crystal, symmetry, system, theory, remark, result, expt.
MoVS3Te, Pm, "sheet, 1 layer", r2SCAN meta-GGA, -, D(E) averaged from about 0.2 eV below to about 0.2 eV above EF 0.348 states/eV per atom; degree of spin polarisation around EF -46.28 %; highest spin moment of any atom 0.836 μ_B, -
In4Ba, "I4/mmm, no. 139", "neutral interstitial In (In_i), 25-site supercell", DFT (PBEsol), -, D(E) averaged from about 0.4 eV below to about 0.4 eV above EF 0.365 states/eV per atom, -
ordered Cd0.5Hg0.5Te, "R3m, no. 160", "neutral antisite Te on the Cd sublattice (TeCd), vs. pure elements, 28 atoms/cell", MACE-MPA-0 (machine-learned potential), -, defect formation energy 1.9 eV, -
HfTi3Si4, Pm, "Nb substituting for Ti (site 3 of 3), 16.7% Nb", DFT (PBEsol), -, cell parameter a 5.045 Å; b 3.660 Å; lattice parameter c 6.568 Å; avg. dopant–NN distance (7 neighbors) 2.640 Å; ΔV_atom/V_atom 0.425 %, -
cinnabar CdTe(10-10) surface, "P3121, no. 152", 13.1 Å thick film, HSE06@PBE, -, ionization potential (IP) 4.9 eV, CdTe (phase not stated): ionisation energy = 5.78 eV (photothreshold)
CuAu-type In0.5Ga0.5As, -, "Se on the As site (SeAs), 1/16 substitution", MACE-MPA-0 (machine-learned potential), -, energy of substitution -0.2 eV, -
ZnBa3P2S(110) surface, "P4/mmm, no. 123", 6.6 Å thick film, DFT (PBE), -, theoretical Eg 0.8 eV, -
Cd3Se2Te(11-20) surface, "P3m1, no. 156", 4.4 Å thick film, TPSS, doubtful: it includes the strain energy of another functional's geometry, surface energy 0.2 J/m², -
cubic Ca2Si, -, -, DFT (PBEsol), -, theoretical Eg 0.5 eV, Ca2Si (Pnma): band gap = 0.9 eV (298 K)
alpha-GeSe, "Pnma, no. 62", "sheet, 3 monolayers", DFT-LDA, -, EA 3.9 eV, GeSe (Pnma): electron affinity = 4.27 eV (ionisation energy less the band gap)
Al2NiRu, "P4/mmm, no. 123", -, DFT (PBEsol), -, D(E) averaged from about 0.2 eV below to about 0.2 eV above EF 0.347 states/eV per atom; average Fermi velocity 5.340 10⁵ m/s, -
In2GaAl2AsSb4, C2, -, r2SCAN meta-GGA, -, electron effective mass m* 0.06 m₀, -
rocksalt InN(110) surface, -, 11.5 Å thick film, DFT (PBEsol), -, workfunction 4.5 eV, -
Rb2Cd8As3P3, P2/m, -, SCAN, -, theoretical Eg 0.0 eV, -
MoTaS4, "Pmmn, no. 59", "sheet, 1 ML", r2SCAN+rVV10, -, workfunction 6.1 eV, -
TiK2F6, "P-3m1, no. 164", "neutral interstitial F (F_i), vs. pure elements, 27 atoms/cell", SevenNet-l3i5 (machine-learned potential), -, defect formation energy 0.4 eV, -
ordered Ge1.5Si1.5N4, "R-3m, no. 166", "neutral vacant Ge site (VGe) (4-fold site), vs. pure elements, 28 atoms/cell", PET-OMat-S (machine-learned potential), -, defect formation energy 7.7 eV, -
Pd5Co9, "P3m1, no. 156", "Fe on the Co site (FeCo) (site 4 of 9), doped with 11.1% iron", DFT (PBEsol), -, D(E) averaged from about 0.4 eV below to about 0.4 eV above EF 1.058 states/eV per atom; degree of spin polarisation around EF -59.77 %; M_tot per cell 18.11 μ_B; highest spin moment of any atom 2.610 μ_B, -
Al2MoTi3N2, "P3m1, no. 156", "B on the N site (BN) (next to 6 Ti), 1/8 substitution", DFT (PBE), -, energy of substitution 2.7 eV, -
2H-WS2, -, "sheet, 2 monolayers", rev-vdW-DF2, -, EA 4.1 eV, "WS2 (R3m): electron affinity = 3.62 eV (film, 1 layer, inverse photoemission with UPS)"
ZnO, -, "(10-10) film, about 11 Å thick, with Cd for the outermost Zn", PBE0@PBE, -, theoretical minimum vertical band gap 2.625 eV, -
Al3Sb2As, P3m1, "(11-20) surface, 8.6 Å film", PBE+D3(BJ), -, theoretical minimum vertical band gap 1.152 eV, -
PtTi3Si4, "Pm, no. 6", "neutral B interstitial (B_i), vs. pure elements, 32 atoms/cell", DFT (PBEsol), -, defect formation energy 0.4 eV, -
CdMgAl3GaO8, R3m, -, SevenNet-0 (machine-learned potential), -, polycrystalline transverse sound velocity 3.705 km s⁻¹; Debye temperature derived from elastic moduli 564.0 K, -